Computed values

| compound | symmetry | system | functional | remark | volume [Å³ per atom] | measured |
|---|---|---|---|---|---|---|
| orthorhombic SbNbCl4I4 | Pmmm | - | rev-vdW-DF2 | - | 31.8 | - |
| orthorhombic Fe3Co2Pt | Imma | ε_biax = +0.5% in the (001) plane | DFT (PBE) | - | 12.4 | - |
| trigonal MgGeN2 | P3m1 | under uniaxial strain of +1.5% in the [0001] direction | TPSS | - | 12.2 | - |
| TiSiC2 | P3m1 | - | DFT (PBE) | - | 11.8 | - |
| hexagonal NbSn3Se8 | P-6m2 | - | PBE+D3(BJ) | - | 23.4 | - |
| trigonal SnGe3 | P-3m1 | ε_biax = -1.6% in the (0001) plane | DFT-LDA | - | 23.9 | - |
| cubic RuPbGeTaO6 | F-43m | - | WC | - | 12.4 | - |
| trigonal In2GaSb3 | P3m1 | under uniaxial strain of -3% in the [0001] direction | DFT (PBE) | - | 34.1 | - |
| monoclinic Co3NiSi8 | C2/m | - | r2SCAN+rVV10 | - | 12.5 | - |
| trigonal WMoAl10 | P312 | under uniaxial strain of +0.5% in the [1-100] direction | PET-MAD-S 1.6 (machine-learned potential) | - | 15.1 | - |
| cubic SrNbO3 | - | under uniaxial strain of +0.8% in the [111] direction | DFT (PBEsol) | - | 13.0 | unstrained SrNbO3 (Pnma): volume 13.07 Å³/atom (diffraction) |
| orthorhombic LaTiTaO6 | Pna21 | - | DFT (PBE) | - | 12.8 | - |
| Mn4S2TeSe | P-6m2 | - | MACE-MPA-0 (machine-learned potential) | not the ground state | 19.3 | - |
| In4GaP5 | R3m | - | DFT (PBE) | - | 25.3 | - |
| orthorhombic LaCrSn4 | Pmma | - | DFT (PBE) | - | 25.4 | - |
| monoclinic PtPdNi2Si4 | Pm | ε_biax = +0.8% in the (010) plane | MACE-MPA-0 (machine-learned potential) | - | 13.6 | - |
| cubic AgWO3 | Pm-3m | - | PET-MAD-S 1.6 (machine-learned potential) | - | 11.8 | - |
| GaAlNAs | P3m1 | +3% uniaxial strain along [1-100] | PET-OMat-S (machine-learned potential) | - | 17.3 | - |
| hexagonal EuRh2Ga | P63/mmc | - | PBE+U | - | 18.5 | - |
| rock-salt ScAs | Fm-3m | - | DFT (PBE) | - | 20.6 | volume 20.39 Å³/atom (diffraction) |
| hexagonal Ta2NbV3N6 | P-6 | ε_biax = +2% in the (0001) plane | MACE-MPA-0 (machine-learned potential) | - | 10.7 | - |
| Ta2O5 | Pbam | -3% biaxial strain in the (001) plane | SevenNet-l3i5 (machine-learned potential) | - | 17.0 | unstrained Ta2O5 (Pmmm): volume 12.73 Å³/atom (diffraction) |
| Ru | Fm-3m | - | GFN1-xTB (tight binding) | - | 14.1 | Ru (P63/mmc): volume 13.55 Å³/atom (diffraction) |
| tetragonal Ni4AgAuSn2 | P4/mmm | - | DFT (PBE) | - | 14.9 | - |